DFT results

When pyrite-type Bi2Pt is calculated with DFT-PBE, the volume per atom is 26.6 Å^3/atom. When it is measured, the volume is 25.09 Å³/atom (diffraction).